Simulation summary

Within r2SCAN+rVV10, SnHgBaS₄ (Ama2) is found to have a formation energy of -1.04 eV per atom. Within HSE06+D3, tetragonal BiOBr is found to have a formation energy of -1.17 eV per atom. In the lab, BiOBr (P4/nmm) shows a formation enthalpy of -297 kJ/mol. Within DFT (r2SCAN), RhHf₅Sb₂ (I4/mcm) is found to have a formation energy of -0.61 eV per atom. Within r2SCAN+rVV10, Tl₂MgC₂O₆ (R3̄) is found to have a formation energy of -1.70 eV per atom. Within r2SCAN+rVV10, FeTe (Cmme) is found to have a formation energy of -0.10 eV per atom. TiSi₂O₆ (C2) was studied in HSEsol, where its formation energy equals -3.04 eV per atom. Within DFT (r2SCAN), SrO₃ (Aea2) is found to have a formation energy of -1.51 eV per atom. Within DFT (r2SCAN), LaSbS₃ (Pnma) is found to have a formation energy of -1.37 eV per atom. MgAg₂SiS₄ (I4̄2m) was studied in DFT (r2SCAN), where its formation energy equals -0.77 eV per atom. Ga₂Si₂O₇ (P1̄) was studied in DFT (r2SCAN), where its formation energy equals -2.56 eV per atom. LaPd2Cu (Pnma) was studied in DFT (r2SCAN), where its formation energy equals -0.64 eV per atom. Mo₂LiO₄ (Imma) was studied in r2SCAN+U, where its formation energy equals -2.02 eV per atom. monoclinic NiP2 (C2/c) was studied in DFT (r2SCAN), where its formation energy equals -0.42 eV per atom. Measurements on NiP2 (C2/c) find a formation enthalpy of -129 kJ/mol, or -0.4457 eV/atom (powder, thermochemical tables). Co3Ni12Si32 (Im-3m) (no spin) was studied in DFT (r2SCAN), where its formation energy equals -0.34 eV per atom. Within DFT-PBEsol, GaTi₁₆Si₃₁ (C2) is found to have a formation energy of -0.65 eV per atom. Within DFT (r2SCAN), Hf₃C₂Sb (P6₃/mmc) is found to have a formation energy of -0.93 eV per atom. calcite-type FeBO₃ was studied in r2SCANh, where its formation energy equals -2.21 eV per atom. Within hybrid DFT (HSE06), wolframite-type InVO4 (P2/c) is found to have a formation energy of -2.02 eV per atom. Bi₂InPu (P4/mmm) was studied in DFT (r2SCAN), where its formation energy equals -0.43 eV per atom. ordered Cr₂Ta₁.₈₇₅Nb₀.₁₂₅O₁₁ (R3m) was studied in r2SCAN+rVV10, where its formation energy equals -2.37 eV per atom. Within DFT (r2SCAN), Zr₅AsS₄ (Immm) is found to have a formation energy of -1.49 eV per atom. Sn₁₈RuZr₃₀Si₅ (R3̄m) was studied in DFT (r2SCAN), where its formation energy equals -0.75 eV per atom. Within HSE06+D3, Sc2TeO6 (P321) is found to have a formation energy of -2.65 eV per atom. Be₃Rh₄Si (I4/mmm) was studied in DFT (r2SCAN), where its formation energy equals -0.82 eV per atom. Within r2SCAN+rVV10, Dy4GeTe3 (Cmmm) is found to have a formation energy of -1.54 eV per atom. Sn₂Ba₃ (P4₃2₁2) was studied in DFT (r2SCAN), where its formation energy equals -0.80 eV per atom. scheelite-type ReRbO₄ was studied in r2SCAN+rVV10, where its formation energy equals -2.06 eV per atom. In the lab, it shows a formation enthalpy of -256.9 kcal/mol (298 K). LaP₃O₉ (C222₁) was studied in r2SCAN+rVV10, where its formation energy equals -2.76 eV per atom. Within DFT (r2SCAN), SnAgMn (F4̄3m) is found to have a formation energy of 0.05 eV per atom. Within hybrid DFT (HSE06), SnGeO4 (P-421m) is found to have a formation energy of -1.65 eV per atom. Within DFT (r2SCAN), MoLaGe₃ (P6₃/mmc) is found to have a formation energy of -0.51 eV per atom. Within r2SCANh, NaAg₇Hf₄P₈O₃₂ (P1) is found to have a formation energy of -2.36 eV per atom.